DFT results

- BaCuBi (space group P6$_3$/mmc), compare: mixture: RPBE V$_0$ (RPBE) 32.88 Å³ per atom, RPBE formation energy -0.564 eV atom⁻¹ [observed: volume = 30.43 Å³/atom (diffraction)]
- YB$_2$C$_2$ (space group P4/mbm), compare: mixture: RPBE V$_0$ (RPBE) 10.45 Å³ per atom, RPBE formation energy -0.416 eV atom⁻¹
- YNi4Cd (space group F-43m), compare: elements: RPBE V$_0$ (RPBE) 15.00 Å³ per atom, RPBE formation energy -0.336 eV atom⁻¹, largest magnetic moment on any atom in GGA-RPBE 0.00 μ_B
- SrSe$_7$O$_{15}$ (space group Pm), compare: mixture: RPBE V$_0$ (RPBE) 25.83 Å³ per atom, RPBE formation energy -0.820 eV atom⁻¹
- Pr3Pt3Bi4 (space group I-43d), compare: mixture: RPBE (remark: 4f levels left out) V$_0$ (RPBE) 27.39 Å³ per atom, RPBE formation energy -0.823 eV atom⁻¹
- C15 CaNi$_2$, compare: unasked: RPBE V$_0$ (RPBE) 16.16 Å³ per atom, RPBE formation energy -0.161 eV atom⁻¹, largest magnetic moment on any atom in GGA-RPBE 0.00 μ_B
- Cr7B10 (space group Cmmm), compare: elements: RPBE V$_0$ (RPBE) 8.03 Å³ per atom, RPBE formation energy -0.422 eV atom⁻¹, largest magnetic moment on any atom in GGA-RPBE 0.00 μ_B
- Li3BN2 (space group P21/c), compare: elements: RPBE V$_0$ (RPBE) 9.88 Å³ per atom, RPBE formation energy -0.744 eV atom⁻¹ [observed: Li3BN2 (P42/mnm): volume = 9.45 Å³/atom (diffraction), formation enthalpy = -534 kJ/mol, or -0.923 eV per atom (give or take 0.029)]
- lanarkite-type Pb$_2$MoO$_5$, compare: mixture: RPBE V$_0$ (RPBE) 20.07 Å³ per atom, RPBE formation energy -1.603 eV atom⁻¹ [observed: volume = 16.98 Å³/atom (diffraction), formation enthalpy = -1274 kJ/mol (298.15 K, solution calorimetry)]
- Hf$_3$Ni$_3$Sb$_4$ (space group I$\bar{4}$3d), compare: mixture: RPBE V$_0$ (RPBE) 19.29 Å³ per atom, RPBE formation energy -0.525 eV atom⁻¹
- Ni$_7$In$_2$Si$_8$O$_{26}$ (space group P1), compare: mixture: RPBE V$_0$ (RPBE) 10.96 Å³ per atom, RPBE formation energy -1.706 eV atom⁻¹, largest magnetic moment on any atom in GGA-RPBE 1.60 μ_B
- WFe$_4$Al$_3$ (space group Im$\bar{3}$m), compare: mixture: RPBE V$_0$ (RPBE) 12.35 Å³ per atom, RPBE formation energy -0.264 eV atom⁻¹, largest magnetic moment on any atom in GGA-RPBE 0.00 μ_B
- CrBO$_3$ (space group Pnma), compare: structure: RPBE V$_0$ (RPBE) 9.40 Å³ per atom, RPBE formation energy -1.982 eV atom⁻¹, largest magnetic moment on any atom in GGA-RPBE 2.41 μ_B [observed: CrBO3 (R-3c): volume = 8.59 Å³/atom (diffraction)]
- ThZrO$_4$ (space group C2/c), compare: mixture: RPBE V$_0$ (RPBE) 14.13 Å³ per atom, RPBE formation energy -3.435 eV atom⁻¹
- Sr2ThO4 (space group Pbam), compare: mixture: RPBE V$_0$ (RPBE) 17.92 Å³ per atom, RPBE formation energy -3.045 eV atom⁻¹
- NaYS$_2$ (space group R$\bar{3}$m), compare: mixture: RPBE V$_0$ (RPBE) 23.90 Å³ per atom, RPBE formation energy -1.820 eV atom⁻¹ [observed: volume = 22.49 Å³/atom (302 K, diffraction)]